[LDA] AlIn3N3As (space group Pm), +1.2% biaxial strain in the (100) plane: average volume per atom = 16.7 Å³ per atom
[PBEsol] In2ZnAg (space group R-3m): average volume per atom = 20.0 Å³ per atom
[r2SCAN] IrCo5Ni4 (space group P3m1): average volume per atom = 11.2 Å³ per atom
[r2SCAN] Pd2Co (space group Cmcm): average volume per atom = 13.9 Å³ per atom
[PET-OMAD-S (machine-learned potential)] Zn5ZrSc4 (space group P4/mmm): average volume per atom = 17.9 Å³ per atom
[MACE-MPA-0 (machine-learned potential)] ilmenite-type VCuO3 (space group R-3), +4.5% uniaxial strain along [0001]: average volume per atom = 10.8 Å³ per atom
[PBEsol] TaPd5Si (space group P4/mmm): average volume per atom = 15.0 Å³ per atom
[SevenNet-0 (machine-learned potential)] Pb3Cd3LaCe (space group P-4m2), -2.4% biaxial strain in the (100) plane: average volume per atom = 27.7 Å³ per atom
[PBEsol] Zr3NiGe2Si2 (space group Pmm2), at 20 GPa: average volume per atom = 14.8 Å³ per atom
[rVV10] C12H12Br2Cl2AgN2 (space group P-1): average volume per atom = 12.3 Å³ per atom
[PBEsol] Sn4AuAg2 (space group C2/m): average volume per atom = 23.5 Å³ per atom
[r2SCAN] Ni3AuZn (space group C2/c): average volume per atom = 12.3 Å³ per atom
[SevenNet-l3i5 (machine-learned potential)] CoCr4Zr (space group P4/mmm): average volume per atom = 13.5 Å³ per atom
[PBEsol] GaCd2AgO4 (space group C2): average volume per atom = 14.8 Å³ per atom
[r2SCAN] AlInCaSe4 (space group I-4): average volume per atom = 29.3 Å³ per atom
[PET-MAD-S 1.6 (machine-learned potential)] Sn2Pd3Ag3 (space group R3m): average volume per atom = 17.3 Å³ per atom
[SevenNet-0 (machine-learned potential)] Al3MgBa (space group I-4m2): average volume per atom = 25.5 Å³ per atom
[r2SCAN] Ag5Ni4 (space group I4/mmm): average volume per atom = 14.4 Å³ per atom
[PBEsol] In6Co (space group P4/mmm), +2% uniaxial strain along [100]: average volume per atom = 22.8 Å³ per atom
[PBEsol] Y2Ag (space group P-62m): average volume per atom = 26.3 Å³ per atom
[PET-OMat-S (machine-learned potential)] Sn2Cu2Ca (space group I4/mmm): average volume per atom = 21.8 Å³ per atom
[PET-OMAD-S (machine-learned potential)] SnGe5N8 (space group F-43m): average volume per atom = 10.5 Å³ per atom
[vdW-DF-C09] Sc3Pd2Zn3Ga (space group P-6): average volume per atom = 16.8 Å³ per atom
[PBEsol] CdHg3Se2Te2 (space group R3m): average volume per atom = 31.6 Å³ per atom
[N12] AuSe (space group I4/m): average volume per atom = 24.7 Å³ per atom; vs lab value: AuSe (C2/m): volume = 23.02 Å³/atom (diffraction)
[r2SCAN+D3(BJ)] WMoNb2Se8 (space group Pm), -1% biaxial strain in the (001) plane: average volume per atom = 20.8 Å³ per atom
[PET-OMat-S (machine-learned potential)] SrCoAl2 (space group P21/m): average volume per atom = 21.1 Å³ per atom
[PBEsol] Mg3MoN4 (space group Pmn21), -0.75% biaxial strain in the (010) plane: average volume per atom = 12.6 Å³ per atom
[vdW-DF2] In4GaAs2Sb3 (space group I-4m2): average volume per atom = 35.6 Å³ per atom
[rev-vdW-DF2] W2VS3Se3 (space group Cm): average volume per atom = 19.0 Å³ per atom
[HSE06] La4Pd3Rh (space group P-1): average volume per atom = 25.2 Å³ per atom
[HSE06] Sn3GeO8 (space group Immm): average volume per atom = 11.4 Å³ per atom